DFT results

Task: estimate the GGA-PBEsol result for tetragonal Ti₂HfRh₃ (P4/mmm, no. 123).
Answer: average volume per atom 15.2 Å³/atom

Task: estimate the LDA result for InGa3N4 (P-43m) (+2% uniaxial strain along [110]).
Answer: average volume per atom 12.4 Å³/atom

Q: What does GGA-PBEsol give for tetragonal ZrCuSi₂ (P4/nmm, no. 129)?
A: The average volume per atom is 15.1 Å³/atom.

Q: What does HSE06 give for β-silver aluminate?
A: The average volume per atom is 12.8 Å³/atom.
Experimentally, it has a volume of 12.73 Å³/atom (diffraction).

Q: What does LAK give for orthorhombic Ta₂PtPd (Cmmm, no. 65)?
A: The average volume per atom is 16.8 Å³/atom.

Q: What does r²SCAN give for orthorhombic LaInSi (Pmmm, no. 47)?
A: The average volume per atom is 25.5 Å³/atom.

Q: What does PBEsol+D3(BJ) give for K2Li4AsSb (Pmm2)?
A: The average volume per atom is 22.8 Å³/atom.

Q: What does GGA-PBEsol give for cubic In₄Sb₃Bi (P4̄3m, no. 215) ((001)-plane biaxial strain: +1.5%)?
A: The average volume per atom is 35.9 Å³/atom.

Q: What does PET-MAD-S 1.6+D3(BJ) (machine-learned potential) give for Au2CdSiSe2Te2 (Fmm2)?
A: The average volume per atom is 27.4 Å³/atom.

Task: estimate the LDA result for Ta2Ni (Fmmm).
Answer: average volume per atom 14.8 Å³/atom
As measured, Ta2Ni (I4/mcm) has a volume of 15.55 Å³/atom (diffraction).

Task: estimate the PET-OMat-S (machine-learned potential) result for tetragonal LaRuCoB₂ (I4̄m2, no. 119).
Answer: average volume per atom 14.6 Å³/atom

Q: What does PET-MAD-S 1.6+D3(BJ) (machine-learned potential) give for rhombohedral SrPdCl₆ (R3̄, no. 148)?
A: The average volume per atom is 25.3 Å³/atom.